In the lab, unstrained Co0.25Pt0.75 (Pm-3m) shows a saturation moment per atom of 0.7 μB. Within r2SCAN+rVV10, L12-ordered CoPt3 (+1.5% isotropic strain within the (001) plane) (remark: doubtful: the run may have ended in a false, metastable or unconverged electronic or spin state) is found to have a magnetization M of 0.85 μB per atom.